DFT results

Calculations on Mn2IrO6 (Pnnm) with r²SCAN+U yield a μ0M of 0.63 T and a degree of spin polarisation at the Fermi energy of 92 %.
Calculations on C17H13ClO2 (P21) with r²SCAN+rVV10 yield a m*_DOS (electrons) of 5.8 mₑ, an effective DOS Nc (T = 300 K) of 3.5e+20 per cm³, an E_CB2 − E_CB1 of 0.00 eV, an effective mass of a hole (m*h) of 4.9 mₑ, a valence-band density-of-states effective mass of 4.7 mₑ and an effective valence band density of states (300 K) of 2.6e+20 per cm³.
Calculations on Au2LaO4 (C2/c) with r2SCAN yield an effective electron mass in the b direction of 5.8 mₑ, an electron effective mass along a direction 3° from [001] of 6.5 mₑ and an effective mass of electrons at an angle of 3° to the normal of the (100) plane of 7.1 mₑ.
Calculations on GaZn2BaSi (I4mm) with r2SCAN yield an imaginary part of the interband dielectric function at 3 eV of 20 and an imaginary part of the interband dielectric function at 5 eV of 6.1.
With r2SCAN, we obtain for AuNiMn2N (P4/mmm) an atomic volume of 12.4 Å³/atom.
With r2SCAN, we obtain for Ti4Ba2O9F2 (C2/m) a number of electrons in occupied 2p states per F atom of 5.8 and a normalized first moment of the occupied F 2p projected density of states about the VBM of -2.99 eV.
Calculations on BaInTeO6 (P312) with r2SCAN yield a Fermi-level DOS including spin-orbit effects of 0.68 per eV per atom.
Calculations on NiCa2Si (Amm2) with r2SCAN yield a Ca 3d PDOS at EF (states/eV/Ca atom) of 0.21, a Ni 3d PDOS at EF (states/eV/Ni atom) of 0.45 and a Si 3p PDOS at EF (states/eV/Si atom) of 0.40.
With r2SCAN, we obtain for Tb2OSeF2 (P63/m) (remark: 4f levels left out) a hull distance of 0.0 meV per atom and a theoretical density of 7.76 g/cm^3.
Calculations on TiZnFr2S4 (Fddd) with r²SCAN+rVV10 yield a francium electric field gradient (Vzz) of 8.24 ×10²¹ V/m², a η of the EFG at Fr of 0.52, a zinc electric field gradient (Vzz) of -2.61 ×10²¹ V/m², a η of the EFG at Zn of 0.02, a magnitude of CQ(Zn) of 7.69 MHz and a maximum zinc nuclear quadrupole resonance (NQR) frequency of 2.31 MHz.
With r²SCAN+rVV10, we obtain for WMoTe4 (Cmm2) a number of electrons in occupied 5d states per W atom of 5.2, a normalized first moment of the occupied W 5d projected density of states about the VBM of -2.40 eV, a number of electrons in occupied 4d states per Mo atom of 5.5, a normalized first moment of the occupied Mo 4d projected density of states about the VBM of -2.22 eV, a number of electrons in occupied 5s states per Te atom of 1.8 and a normalized first moment of the occupied Te 5s projected density of states about the VBM of -11.31 eV.
Calculations on Pd3Li4KF12 (Im-3) with HSE06 yield a computed band gap Eg of 0.00 eV.
Calculations on Re2Cs3OCl10 (I4/mmm) with r²SCAN+rVV10 yield an atomic volume of 29.4 Å³/atom. Experiment gives it a volume of 29.91 Å³/atom (diffraction).
Calculations on Zn4Cu2Hf3 (C2/m) with r2SCAN yield a Hf 5d PDOS at EF (states/eV/Hf atom) of 1.54, a Cu 3d PDOS at EF (states/eV/Cu atom) of 0.21 and a Zn 3d PDOS at EF (states/eV/Zn atom) of 0.025.
Calculations on Fe3CaN3 (P21/m) with r2SCAN yield a ΔE to next VB (same spin) of 0.01 eV.
With HSE06, we obtain for Pd5Ni2 (C2/c) a computed band gap Eg of 0.00 eV.
With r²SCAN+rVV10 shifted to the HSE06 gap, we obtain for CeTl2S3 (C2/m) a computed onset energy in excess of the band gap Eg of 0.26 eV, a direct absorption onset at α = 10 μm⁻¹ of 1.96 eV, a direct optical absorption coefficient α at λ = 589 nm of 13 per μm and an ideal solar cell efficiency for a 0.5 μm thick absorber with direct absorption only of 26.3 %.
With r²SCAN+rVV10, we obtain for HAs2PO6 (P21/c) a valence-band density-of-states effective mass of 2.1 mₑ, an effective valence band density of states (300 K) of 7.9e+19 per cm³ and a ΔE(VB1–VB2) of 0.14 eV.
Calculations on Cu3ErPb2Sr2O8 (P4/mmm) with r2SCAN yield a CBM effective mass of 0.95 mₑ.
Calculations on MgMn2Fe2P4O16 (Pm) with r²SCAN+U yield a hull distance of 74 meV per atom and a theoretical density of 3.59 g/cm^3.
With r2SCAN, we obtain for Li2PtGa (F-43m) an average Bader charge of Li of 0.85 e, an average Bader charge of Pt of -1.80 e and an average Bader charge of Ga of 0.11 e.
Calculations on La2Zn3Ga5 (P-4m2) with r2SCAN yield a B0 of 77 GPa.
Calculations on GaAu2Y (P63/mmc) with r2SCAN yield an ωp of 5.00 eV, a square root of the mean-square Fermi velocity of 6.32 ×10⁵ m/s, a product of resistivity and mean free path of 13.8 ×10⁻¹⁶ Ω m², a lowest free-carrier plasma energy of 4.05 eV, a maximum plasma energy ħω_p of 5.42 eV and a ρ × λ (best axis) of 12.5 ×10⁻¹⁶ Ω m².
Calculations on As2TeSeI2 (Pm) with r²SCAN+rVV10 yield a valence-band density-of-states effective mass of 3.8 mₑ, an effective valence band density of states (300 K) of 1.9e+20 per cm³ and a ΔE(VB1–VB2) of 0.27 eV.
Calculations on NpPa3K4N8 (R-3m) with r2SCAN yield a magnetic moment of 0.12 μB per atom.
With r²SCAN+rVV10, we obtain for Fr2CuI4 (P21/m) an atomic volume of 43.9 Å³/atom.
With r²SCAN+rVV10, we obtain for La6Ge2PTe3 (C2/m) a D(EF) of 0.24 per eV per atom.
Calculations on PtCs2H6 (Fm-3m) with r2SCAN yield a m*_DOS (electrons) of 2.2 mₑ, an effective DOS Nc (T = 300 K) of 8.1e+19 per cm³, an E_CB2 − E_CB1 of 1.78 eV, an effective mass of a hole (m*h) of 3.1 mₑ, a valence-band density-of-states effective mass of 12 mₑ and an effective valence band density of states (300 K) of 1.1e+21 per cm³.
Calculations on C26H26Cd2N4O10 (P-1) with r²SCAN+rVV10 yield a number of electrons in occupied 2p states per C atom of 2.7, a normalized first moment of the occupied C 2p projected density of states about the VBM of -4.79 eV, a number of electrons in occupied 2p states per O atom of 4.8 and a normalized first moment of the occupied O 2p projected density of states about the VBM of -3.20 eV.
Calculations on GaNiFe2 (P4/mmm) with r2SCAN yield a smallest iron–iron separation d_min of 2.50 angstrom and a closest Ni–Ga contact distance of 2.50 angstrom.
Calculations on Au2AgCa2 (P4/mbm) with r2SCAN yield a D(EF) of 0.32 per eV per atom.
Calculations on ReOs3 (P63/mmc) with r2SCAN yield a Fermi-level DOS including spin-orbit effects of 0.57 per eV per atom.